Calculations on Ag2CuAl (I-4m2) with GGA-PBE yield a volume of 15.6 Å³ per atom. Calculations on CaRh2Ge2 (I4/mmm) with DFT-LDA yield a volume of 17.1 Å³ per atom. Calculations on NbAs (P63/mmc) with PET-MAD-S 1.6 (machine-learned potential) yield a volume of 17.7 Å³ per atom. Measurements on NbAs (I41md) find a volume of 17.39 Å³/atom (diffraction). With DFT-LDA, we obtain for rock-salt PbSe (Fm-3m) a volume of 27.0 Å³ per atom. In the lab, it shows a volume of 28.45 Å³/atom (120 K, diffraction). With GGA-PBEsol, we obtain for CaRu2P2 (I4/mmm) a volume of 15.7 Å³ per atom. Calculations on zinc-blende CdTe with PBE+D3(BJ) yield a volume of 34.7 Å³ per atom. In the lab, it shows a volume of 34.01 Å³/atom (diffraction). Calculations on Ti3HfCN3 (P4mm) with SevenNet-0 (machine-learned potential) yield a volume of 10.4 Å³ per atom. With vdW-DF-cx, we obtain for B1 VC a volume of 8.9 Å³ per atom. In the lab, it shows a volume of 9.14 Å³/atom (diffraction). With GGA-PBEsol, we obtain for hcp Y (P63/mmc) a volume of 31.3 Å³ per atom. In the lab, it shows a volume of 33.18 Å³/atom (diffraction). With PET-OMat-S (machine-learned potential), we obtain for Li3As (P63/mmc) (+1% uniaxial strain along [0001]) a volume of 16.2 Å³ per atom. In the lab, unstrained Li3As (P63/mmc) shows a volume of 16.27 Å³/atom (diffraction). With PET-OMAD-S (machine-learned potential), we obtain for ordered ZnS0.5Te0.5 (R3m) a volume of 23.5 Å³ per atom. With r²SCAN+D3(BJ), we obtain for hexagonal CdH2O2 a volume of 9.8 Å³ per atom. As measured, CdH2O2 (Cm) has a volume of 9.85 Å³/atom (diffraction). Calculations on body-centered cubic Mo (-0.8% equibiaxial strain in (001)) with spline MEAM (force field) yield a volume of 15.7 Å³ per atom. As measured, unstrained Mo (Im-3m) has a volume of 15.57 Å³/atom (diffraction). With GGA-PBEsol, we obtain for zinc-blende CdSe (F-43m) a volume of 28.2 Å³ per atom. In experiments on CdSe (P63mc), the volume is 28.05 Å³/atom (diffraction). With r²SCAN, we obtain for Ti2MoCN2 (I4mm) a volume of 9.9 Å³ per atom. With PET-OMAD-S (machine-learned potential), we obtain for ordered K0.25Na0.75F (Pm-3m) a volume of 14.5 Å³ per atom. With GGA-PBE, we obtain for NiAs-type NiTe (P63/mmc) a volume of 18.8 Å³ per atom. As measured, it has a volume of 18.15 Å³/atom (diffraction). Calculations on α-GeTe with GGA-PBEsol yield a volume of 26.1 Å³ per atom. Measurements on GeTe (Fm-3m) find a volume of 26.81 Å³/atom (diffraction). Calculations on B1 TaC with optB88-vdW yield a volume of 11.1 Å³ per atom. Measurements on it find a volume of 11.04 Å³/atom (diffraction). Calculations on rhombohedral Sb (R-3m) (+1% biaxial strain in the (0001) plane) with PET-OMAD-S (machine-learned potential) yield a volume of 30.1 Å³ per atom. Experimentally, unstrained Sb (R-3m) has a volume of 30.14 Å³/atom (diffraction). With revPBE, we obtain for alpha-Ca a volume of 41.9 Å³ per atom. Measurements on Ca (Fm-3m) find a volume of 43.63 Å³/atom (299 K, diffraction). With PET-OMat-S (machine-learned potential), we obtain for tetragonal LaC2 (I4/mmm) (+1.2% equibiaxial strain in (001)) a volume of 17.5 Å³ per atom. Experimentally, unstrained LaC2 (I4/mmm) has a volume of 16.95 Å³/atom (diffraction). Calculations on hexagonal Li3P (+1% equibiaxial strain in (11-20)) with PET-MAD-S 1.6+D3(BJ) (machine-learned potential) yield a volume of 14.4 Å³ per atom. In the lab, unstrained Li3P (P63/mmc) shows a volume of 14.63 Å³/atom (167 K, diffraction). With WC, we obtain for B2 MgPd a volume of 15.7 Å³ per atom. When it is measured, the volume is 15.78 Å³/atom (diffraction).